{"compound": "1T-titanium(IV) selenide", "system": "biaxial ε_∥ = -1.5%, (0001) plane", "expt.": "unstrained TiSe2 (P-3m1): volume 21.60 Å³/atom (diffraction)", "method": "PBE+D3(BJ)", "volume [Å³/atom]": 20.1}
{"compound": "Si2CGe", "space_group": "Pmm2", "method": "PET-OMAD-S (machine-learned potential)", "volume [Å³/atom]": 15.4}